First-principles data

neodymium cuprate (space group I4/mmm, tetragonal); DFT (LDA); theoretical density 8.014 g/cm^3; mean nearest-neighbour (NN) spacing 2.128 Å; lattice constant a 3.855 Å; length of lattice vector c 11.60 Å; average distance from the Nd site to its 4 nearest neighbors 2.279 Å [measured: density 7.3 g/cm³ (tetragonal), a = 3.942, c = 12.165 Å (tetragonal, ceramic, 298 K, powder X-ray diffraction)]
rock-salt ZrN (space group Fm-3m); DFT-PBE; V/N 12.2 Å³/atom [measured: volume 11.99 Å³/atom (diffraction)]
W3MoO12 (space group P4, tetragonal); WC (remark: doubtful: it includes the strain energy of another functional's geometry); formation energy from the elements -2.14 eV per atom
RuNbP2 (space group P3m1, trigonal), pressurized to 6 GPa; DFT-PBEsol; V/N 16.1 Å³/atom